Simulation summary

According to DFT (LDA), Sc4NbGe3 in I4/mcm has a calculated E_gap of 0.00 eV. At the DFT-HSE06 level, dimagnesium tricarbide in #12 shows a calculated E_gap of 2.30 eV. According to DFT-HSE06, Ca₃Al₃Ge₂TaO₁₄ in #150 has a calculated E_gap of 6.04 eV. At the DFT-HSE06 level, thallic arsenate in #63 shows a calculated E_gap of 2.07 eV. According to DFT-r2SCAN, lanthanum oxide bromide in #129 has a calculated E_gap of 4.29 eV. In the lab, LaOBr (P4/nmm) shows an optical gap of 5.35 eV (powder, diffuse reflectance edge). According to evGW0, BiK₃O in #8 has a calculated E_gap of 1.74 eV. According to DFT-HSE06, InZn₈K₁₁F₂₈ in #12 has a calculated E_gap of 4.94 eV. At the DFT-r2SCAN level, MnZrSi in #129 shows a calculated E_gap of 0.00 eV. At the DD-r²SCANH with spin-orbit coupling level, Cu2Ga2TeS3 in C2 shows a calculated E_gap of 1.73 eV. At the DFT-HSE06 level, ReAlSi in P4/nmm shows a calculated E_gap of 1.02 eV. According to r²SCAN+rVV10, NbAgKCsS₄ in #43 has a calculated E_gap of 2.48 eV. At the DFT-HSE06 level, ordered Rb₀.₅Na₁.₅Lu₂HfO₆ in #12 shows a calculated E_gap of 5.82 eV. According to DFT-HSE06, CdTeI₆ in #146 has a calculated E_gap of 2.48 eV. At the DFT-HSE06 level, NaRaBiTe3 in Cmcm shows a calculated E_gap of 1.26 eV. At the DFT-HSE06 level, Ta₄Cu₂O₁₁ in #2 shows a calculated E_gap of 2.00 eV. According to DFT-HSE06, LuLiO₂ in #141 has a calculated E_gap of 5.90 eV. According to DFT-r2SCAN, Na3Sb3O6(AsO4)2 in P21/c has a calculated E_gap of 2.58 eV. At the DFT-HSE06 level, Be₂ZnO₃ in #36 shows a calculated E_gap of 5.75 eV. According to r²SCAN+rVV10, V₅La₄Pb₆Sr₂S₂₂ in #2 has a calculated E_gap of 0.43 eV. At the DFT-r2SCAN level, Ca9As2S6 in Pnma shows a calculated E_gap of 1.05 eV. According to DFT-HSE06, ordered Sr₀.₅Ca₀.₅Te₀.₅Se₀.₅ in #59 has a calculated E_gap of 2.37 eV. At the DFT-r2SCAN level, genthelvite (Be₃Zn₄Si₃O₁₂S) shows a calculated E_gap of 4.71 eV. At the DFT-HSE06 level, Mg₇CaO₈ in #69 shows a calculated E_gap of 6.18 eV. At the DFT-r2SCAN level, WIn₂O₆ in #19 shows a calculated E_gap of 3.20 eV.